{"formula": "BaW₂O₆", "sg": "C2/m, monoclinic", "xc": "r2SCANh", "net magnetization [μ_B/atom]": 0.00}
{"formula": "Cs₂Mg₃SnP₄", "sg": "Cm, monoclinic", "xc": "Boltzmann equation in r2SCAN+rVV10", "r2SCAN BTE coherent share of κ_lat at room temperature [%]": 3.51, "r2SCAN+rVV10 anisotropy ratio (max/min) of the lattice thermal conductivity at room temperature": 2.18, "lowest directional κL at room temperature (r2SCAN+vdW) [W/mK]": 1.66, "r2SCAN+vdW average phonon linewidth-to-frequency ratio at room temperature [%]": 1.5, "direction-averaged lattice contribution to the thermal conductivity at room temperature from Boltzmann transport theory at the r2SCAN level [W/mK]": 2.49}
{"formula": "Zr₂RhCu", "sg": "P2₁/m, monoclinic", "xc": "r2SCAN", "net magnetization [μ_B/atom]": 0.00}
{"formula": "Sr2VCl6", "sg": "P21/c", "case": "(10-2) surface", "xc": "r2SCAN", "surface energy [J m-2]": 0.23}
{"formula": "Ag₂ZnSiS₄", "sg": "Pc, monoclinic", "case": "gap: HSE06, wavelength: 589, thickness: 500", "xc": "r2SCAN+rVV10 with independent particles and HSE06's gap, where absorption reaches 1 per μm", "remark": "by direct transitions alone, 0.20 eV above the indirect gap", "photon energy at which the absorption coefficient reaches 1 μm⁻¹ [eV]": 3.19}
{"formula": "ordered Mg₀.₇₅Cd₀.₂₅O", "sg": "Cm, monoclinic", "case": "(1 1 1̄)-oriented surface", "xc": "r2SCAN", "surface energy [J m-2]": 1.25}
{"formula": "Mg₂CdTeSe₂", "sg": "Cmc2₁, orthorhombic", "xc": "r2SCAN+rVV10", "a-axis lattice thermal conductivity at room temperature (r2SCAN, phonon BTE) [W/mK]": 3.89, "κph(300 K) parallel to b from the Peierls–Boltzmann equation at the r²SCAN level [W/mK]": 4.28, "c-axis lattice thermal conductivity at room temperature from the Boltzmann transport equation with r2SCAN [W/mK]": 5.03, "phonon mean-free-path at a normalised accumulated thermal conductivity of 0.5 at room temperature (Peierls–Boltzmann equation, r²SCAN) [nm]": 89.6, "r2SCAN-BTE orientationally averaged lattice thermal conductivity at room temperature in the isotopically pure limit [W/mK]": 4.51, "four-phonon contribution to the total scattering rate of heat-carrying phonons at room temperature (BTE, r2SCAN) [%]": 15.2}
{"formula": "Mo", "sg": "Im-3m", "case": "spin-orbit: if heavy", "xc": "r2SCAN", "300 K resistivity of 8-nm-wide square nanowires from r2SCAN, corrected for spin-orbit interaction where applicable [uOhm cm]": 14.1}
{"formula": "BeZnSi2P4", "sg": "I-4", "case": "temperature: 300, grain: 20, mass of: Zn, mass: 24.3", "xc": "Boltzmann equation in r2SCAN, with Zn's mass set to 24.3", "orientation-averaged phonon thermal conductivity at room temperature from the Boltzmann transport equation using r²SCAN and a modified mass for one element [W/mK]": 71.14, "maximum directional κL at room temperature from the r2SCAN phonon Boltzmann transport equation with one element's mass modified [W/mK]": 72.22, "lattice thermal conductivity along the least conductive direction at room temperature (BTE, r2SCAN, one element's atomic mass modified) [W/mK]": 70.60, "lattice thermal conductivity anisotropy κ_max/κ_min at room temperature with one element's mass changed (BTE, r2SCAN)": 1.02, "isotopically pure average lattice thermal conductivity at room temperature (r2SCAN, BTE, one element's mass changed) [W/mK]": 73.14, "average frequency-normalised phonon broadening at room temperature from Boltzmann transport in r2SCAN with a modified mass for one element [%]": 0.32}
{"formula": "Sr₃Sc₄O₉", "sg": "R3, rhombohedral", "xc": "a calculation of effective masses (r2SCAN on HSE06's structure, without spin-orbit coupling)", "abs(Ev↑ − Ev↓) [eV]": 0.00}
{"formula": "Cs₂SnGe₃O₉", "sg": "P6₃/m, hexagonal", "xc": "r2SCAN", "atomic volume [Å³/atom]": 16.2, "observed": "volume 16.06 Å³/atom (diffraction)"}
{"formula": "ordered CdTe₀.₇₅Se₀.₂₅", "sg": "Pmm2, orthorhombic", "xc": "G0W0 from r2SCAN (with r2SCAN's spin-orbit coupling added)", "calculated G0W0+SOC direct band gap [eV]": 1.39, "calculated minimum direct gap minus fundamental gap from G0W0 with spin-orbit coupling [eV]": 0.00}
{"formula": "BiGaO3", "sg": "Pcca", "xc": "r2SCAN+rVV10", "net magnetization [μ_B/atom]": 0.00}
{"formula": "Ag2HgSnTeSe3", "sg": "Cm", "xc": "HSE06 with spin-orbit coupling", "HSE06 single-axis weight of the spin polarisation at the bottom of the conduction band [%]": 99, "CBM spin splitting (HSE06) [meV]": 46, "HSE06+SOC band gap [eV]": 0.10, "fraction of the valence-band-edge spin texture along a single axis (HSE06) [%]": 96, "spin splitting at the top of the valence band with the HSE06 hybrid functional [meV]": 36, "coefficient of the k-linear term in the valence-band-edge spin splitting calculated with HSE06 [eV Å]": 2.64}
{"formula": "Nb₄GaC₃", "sg": "P6₃/mmc, hexagonal", "case": "(202̄1)-oriented surface", "xc": "r2SCAN", "surface energy [J m-2]": 2.40}
{"formula": "Ba₂Zn₆Ge₃", "sg": "P6̄2m, hexagonal", "xc": "linear response in PBEsol", "electron-phonon coupling parameter λel-ph": 0.52}
{"formula": "chalcopyrite CuAlS₂", "case": "temperature: 300, grain: 20", "xc": "PBEsol", "c-axis lattice thermal conductivity at room temperature (BTE, PBEsol) [W/mK]": 8.35}
{"formula": "cubic CaTiO₃", "sg": "Pm3̄m, cubic", "case": "(2 1 1)-oriented surface", "xc": "r2SCAN", "remark": "perhaps lowered by a distortion", "surface energy [J m-2]": 1.10}
{"formula": "HfVF₆", "sg": "Fm3̄m, cubic", "xc": "r2SCAN", "net magnetization [μ_B/atom]": 0.00}
{"formula": "LaMgCu₂", "sg": "P6₃/mmc, hexagonal", "case": "compare: mixture", "xc": "LDA against the same mixture relaxed again", "LDA decomposition energy (compound minus competing-phase mixture) [meV/atom]": 25}
{"formula": "BaBe(PO₄)F", "sg": "Cc, monoclinic", "xc": "r2SCAN", "D_calc [g/cm³]": 4.34, "E_compound − E_competing phases [meV/atom]": -19, "atomisation energy per atom [eV per atom]": 5.86, "observed": "BaBe(PO4)F (babefphite): density 4.31 g/cm³"}
{"formula": "CaVO₂", "sg": "I4₁/amd, tetragonal", "xc": "Meep, on r2SCAN+U with the gap of HSE06", "extinction ratio of the wire grid at 365 nm [dB]": 0.0, "transmission of the wire grid at 365 nm [%]": 96}
{"formula": "MgGeAs₂", "sg": "I4̄2d, tetragonal", "case": "bands: hse06, direction: fastest, kelvin: 300, field: 100, length: 50, height: 0.55", "xc": "ensemble Monte Carlo (on r2SCAN's valleys corrected by HSE06, with an input set by hand)", "remark": "with an input chosen by hand", "mean electron velocity over the first 50 nm of travel (E = 100 kV/cm) [10⁷ cm/s]": 4.07, "MC-simulated electron mobility μn along the applied field [cm² V⁻¹ s⁻¹]": 3400}
{"formula": "Bi2Sn4Se7", "sg": "C2/m", "xc": "r2SCAN+rVV10", "D_calc [g/cm³]": 6.49, "E_compound − E_competing phases [meV/atom]": 58, "atomisation energy per atom [eV per atom]": 3.32, "DOS at the Fermi level [per eV per atom]": 0.06, "observed": "Bi2Sn4Se7 (cubic, Fm-3m): density 6.254 g/cm³ (298 K)"}
{"formula": "Mg₂ZnS₃", "sg": "Cmc2₁, orthorhombic", "case": "temperature: 300, grain: 20", "xc": "Boltzmann equation in r2SCAN", "direction-averaged lattice contribution to the thermal conductivity at room temperature from Boltzmann transport theory at the r2SCAN level [W/mK]": 14.47, "minimum over directions of the lattice thermal conductivity κl at room temperature from r2SCAN Boltzmann transport [W/mK]": 13.18, "κph anisotropy ratio (max/min, 300 K, r2SCAN-BTE)": 1.23, "mean relative spectral width of the phonon modes at room temperature from Boltzmann transport theory at the r²SCAN level [%]": 0.87, "r2SCAN BTE coherent share of κ_lat at room temperature [%]": 1.17, "direction-averaged κL (r2SCAN, 300 K, 20 nm grains) [W/mK]": 3.72}
{"formula": "Cu3GaSe4", "sg": "I-42m", "xc": "r2SCAN", "D_calc [g/cm³]": 5.71, "E_compound − E_competing phases [meV/atom]": -1, "atomisation energy per atom [eV per atom]": 3.48, "DOS at the Fermi level [per eV per atom]": 0.71}
{"formula": "Ba₄In₂Te₂Se₅", "sg": "P4/mbm, tetragonal", "case": "(1 1 0)-oriented surface", "xc": "r2SCAN+rVV10", "surface energy [J m-2]": 0.62}
{"formula": "Y2AlS", "sg": "Cmcm", "xc": "isotropic Eliashberg theory in r2SCAN", "isotropic Migdal–Eliashberg critical temperature [K]": 0.5}
{"formula": "LaSm₂Co", "sg": "Pnma, orthorhombic", "xc": "r2SCAN, with independent particles", "193 nm k value of the film": 1.77, "film refractive index at 193 nm": 0.84}
{"formula": "Mg₂ZnAl₃", "sg": "R3̄m, rhombohedral", "xc": "r2SCAN", "net magnetization [μ_B/atom]": 0.00}
{"formula": "In₂MoO₆", "sg": "P321, trigonal", "xc": "r2SCAN+rVV10", "pressure dependence of the mean index of refraction d⟨n⟩/dP [10⁻³ per GPa]": -1.11, "highest photoelastic stress coefficient [per TPa]": 6.51, "maximum M2 (longitudinal acoustic mode) [10⁻¹⁵ s³/kg]": 1.79, "largest Brillouin scattering figure of merit n⁷p²/ρv [10⁻⁹ m² s/kg]": 39.0}
{"formula": "Ho₂NiSi", "sg": "P2₁/m, monoclinic", "xc": "isotropic Eliashberg theory in r2SCAN", "isotropic Migdal–Eliashberg critical temperature [K]": 0.0}